Computed values

Bi10Se3 (space group R-3m) by r2SCAN+rVV10 -> V/N 33 Å3/atom
SmHO (space group F-43m) by DFT (r2SCAN) -> mass per unit volume 6.92 g/cm³, energy relative to competing phases -41 meV/atom
wurtzite zinc telluride by HSE06+D3 -> calculated band gap 2.5 eV; vs lab value: ZnTe (P63mc): band gap = 2.3 eV (nanostructure, micro-photoluminescence of single nanowires at room temperature)
UNi2Ge2 (space group I4/mmm) by DFT (r2SCAN) -> maximum local magnetic moment 2.36 μB, magnetic polarization J 0.00 T, spin polarization ratio at the Fermi energy (absolute value) 0.00 %, ferromagnetic stabilization energy relative to the lowest competing magnetic order -249 meV per magnetic atom
spinel nickel orthogermanate by PBEsol+DMFT at 600 K -> minimum of the magnetic-ion character at the VBM and at the CBM (DMFT, 0 if gapless or if the gap is set by a wide band) 0.00 %
CaCu3Ru4O12 (space group Im-3) by the RPA on formation and cohesion (on r2SCAN's orbitals) -> RPA cohesive energy 4.52 eV/atom, RPA-calculated E_form -1.16 eV/atom
Bi3FeO6 (space group Cmc2_1) by the RPA on the spins' coupling (on r2SCAN+U's orbitals) (remark: too small to rank the orders) -> RPA energy gain of ferromagnetic over antiparallel alignment -4 meV per magnetic atom
LaPtGe (space group I4_1md), compare: elements by RPBE -> GGA-RPBE atomic volume 23.89 Å3/atom, formation energy computed using the RPBE functional -1.090 eV/atom
Fe5Ge (space group P4/mmm) by DFT (r2SCAN) -> V/N 12 Å3/atom
ordered Hg0.75Zn0.25S (space group P-43m) by DFT (r2SCAN) -> net spin moment 0.0 Bohr magnetons per atom
Sr2P2S6 (space group P2_1/c) by diffusion Monte Carlo on cohesion (with LDA's fixed nodes) -> cohesive energy E_coh from diffusion quantum Monte Carlo 4.10 eV/atom
Y5Ir3 (space group P6_3/mcm) by the RPA on a reaction (on r2SCAN's orbitals) -> reaction energy ΔE_r for loss of Y as a solid at the RPA level 0.28 eV per Y atom
Hf2ZnAl3 (space group R-3m) by DFT (r2SCAN) -> calculated band gap 0.0 eV
TCNE (space group P2_1/c), (012) surface plane by r2SCAN+D4 -> specific surface energy 0.1 J/m^2
MgRh2Sb (space group Fm-3m) by DFT (r2SCAN) -> mass per unit volume 9.30 g/cm³, energy relative to competing phases 67 meV/atom, energy of cohesion 4.33 eV/atom, density of states at the Fermi energy 0.54 per eV per atom
CaV3O6 (space group P4_2/nmc) by r2SCAN+U -> net spin moment 0.5 Bohr magnetons per atom